{"formula": "K2CrO4", "sg": "Pnma", "xc": "PBEsol, harmonic, on the crystal relaxed again in that", "remark": "without LO-TO splitting", "highest zone-center phonon frequency [cm⁻¹]": 959}
{"formula": "hcp zinc", "xc": "PET-MAD, harmonic, on a structure that the potential relaxed and DFT didn't", "remark": "the same as without the splitting, since it has no polar mode", "highest phonon at Γ with LO-TO splitting [cm⁻¹]": 113}
{"formula": "kotoite (magnesium orthoborate)", "xc": "RPBE", "static dielectric constant": 8.2, "experimental value": "static permittivity 7.2 (powder, microwave dielectric measurement)"}
{"formula": "orthorhombic Pb₃B₃O₁₀N", "sg": "Pnma", "case": "with r2SCAN cell and atomic positions", "xc": "PBE0", "theoretical band gap [eV]": 5.23}
{"formula": "HfMo2", "sg": "Fd-3m", "xc": "DFT-PBE", "net magnetic moment [μB per atom]": 0.00}
{"formula": "orthorhombic FeBaF₄", "sg": "Cmc2₁", "xc": "DFT-PBE", "remark": "of the electrons alone, at long wavelengths", "refractive index": 1.66, "birefringence": 0.0861}
{"formula": "rutile nickel(II) fluoride", "sg": "P4₂/mnm", "xc": "r²SCANh", "Debye temperature [K]": 457, "experimental value": "Debye temperature 461.9 K (rutile, 300 K, from elastic constants, from Hill average sound velocities at room temperature, ultrasonic pulse)"}
{"formula": "cubic ZnLi₂Ge", "sg": "F-43m", "case": "with r2SCAN cell and atomic positions", "xc": "DFT-HSE06", "theoretical least direct gap [eV]": 1.31}
{"formula": "cubic Eu₃S₄ (europium(II,III) sulfide)", "sg": "I-43d", "xc": "DFT-r2SCAN", "volume [Å³ per atom]": 22.5, "experimental value": "volume 20.52 Å³/atom (diffraction)"}
{"formula": "B2 YRh", "sg": "Pm-3m", "xc": "r²SCANh", "formation energy [eV per atom]": -0.96, "experimental value": "formation enthalpy -152 kJ/mol (298 K, high temperature calorimetry)"}
{"formula": "cubic NiSc", "sg": "Pm-3m", "xc": "rVV10", "volume [Å³ per atom]": 16.0, "experimental value": "volume 15.94 Å³/atom (diffraction)"}
{"formula": "wolframite-type MgMoO4", "sg": "P2/c", "xc": "PBE+D3", "electronic permittivity": 4.81}
{"formula": "B3 beryllium selenide", "xc": "OFR2", "lattice constant a [Å]": 5.154, "experimental value": "a = 5.139 Å (sphalerite, 298 K)"}
{"formula": "monoclinic W₁₈O₄₉ (tungsten violet oxide)", "sg": "P2/m", "xc": "DFT-PBE", "volume [Å³ per atom]": 13.5, "experimental value": "volume 13.13 Å³/atom (diffraction)"}
{"formula": "MoPt2-type VPt2", "sg": "Immm", "xc": "r²SCAN+rVV10", "cohesive energy [eV per atom]": 6.34}
{"formula": "filled skutterudite Fe₄LaSb₁₂", "xc": "revPBE", "lattice constant a [Å]": 9.241, "experimental value": "a = 9.148 Å (polycrystal, powder X-ray diffraction)"}